Calculated properties

compound & space group & system & functional & remark & result & expt. \\
\hline
rhombohedral S5SnZn4 & R3m & - & PBE & - & volume 21.5 Å³ per atom & - \\
full-Heusler Fe2SnTi & - & +1% biaxial strain parallel to (001) & LAK & - & volume 14.2 Å³ per atom & unstrained Fe2SnTi (Fm-3m): volume = 13.96 Å³/atom (diffraction) \\
w-BN & P63mc & +2.4% biaxial strain in the (0001) plane, other dimensions held & HSE06 & - & computed smallest direct gap 9.516 eV & BN (hexagonal (h-BN), P63/mmc): smallest direct gap = 6.45 eV (film, doped, 300 K, photocurrent excitation spectroscopy) \\
monoclinic Al3N8Nb3 & Pm & - & PET-OMat-S+D3(BJ) (machine-learned potential) & - & volume 13.5 Å³ per atom & - \\
WMo3S8 & Pmm2 & - & PBE+D3(BJ) & - & volume 17.3 Å³ per atom & - \\
rhombohedral As2Cl12Cs4Mn & R-3m & - & PBEsol & - & largest spin moment on one atom 4.309 μB & - \\
orthorhombic GaInN4Sc2 & Cmmm & - & PET-OMat-S (machine-learned potential) & - & shear modulus (Hill average) 116.4 GPa; Young's modulus (Hill average) 286.5 GPa & - \\
LiMnOS & R3m & at 8 GPa & PBEsol & - & lattice constant a 2.951 Å; lattice constant c 16.27 Å; density 4.462 g/cm³; mean distance to the nearest neighbour 2.036 Å; mean distance from the Mn site to its 6 nearest neighbours 2.122 Å & - \\
hexagonal ScTe & P63/mmc & - & r²SCAN & - & lattice constant a 4.136 Å; lattice constant c 13.77 Å; density 5.619 g/cm³; mean distance to the nearest neighbour 2.923 Å; shortest distance from Sc to its first shell of neighbours 2.902 Å; longest distance from Sc to its first shell of neighbours 2.986 Å & a = 4.097, c = 13.602 Å (293 K, diffraction); ScTe (hexagonal, P63/mmc): density = 5.65 g/cm³ (298 K) \\
tetragonal O3SnSr & I4/mcm & same cell size and shape as SrTiO3 & PBE & - & lowest optical phonon at the zone centre (negative if imaginary) -115.3 cm⁻¹; mean electronic relative permittivity 4.067; long-wavelength refractive index (mean over directions) 2.017; birefringence (extraordinary less ordinary index) 0.022 & - \\
rhombohedral Cd4SeSnTe4 & R3m & - & PBEsol & - & density of states within about 0.2 eV of the Fermi level 0.202 states/eV per atom & - \\
tetragonal Ca2O6TiV & P4/mmm & - & LDA & - & net magnetic moment 0.04 μB per atom & - \\
orthorhombic CsO & Immm & under an applied pressure of 1 GPa & HSE06@PBE & - & computed smallest direct gap 3.398 eV & - \\
tetragonal O4TiZr & I41/amd & +1% biaxial strain parallel to (100) & LDA & - & hole mass (harmonic mean over directions) 2.886 m_e & - \\
trigonal CdHgTe2 & P3m1 & +2% biaxial strain parallel to (0001) & Stillinger-Weber (force field) & without LO-TO splitting & highest zone-center phonon frequency 194 cm⁻¹ & - \\
trigonal Cd3Se2Te2Zn & P3m1 & - & PBE & - & shear modulus (Hill average) 13.67 GPa; Young's modulus (Hill average) 36.79 GPa; elastic constant C11 56.13 GPa; elastic constant C12 31.75 GPa; elastic constant C13 27.41 GPa; elastic constant C33 74.26 GPa & - \\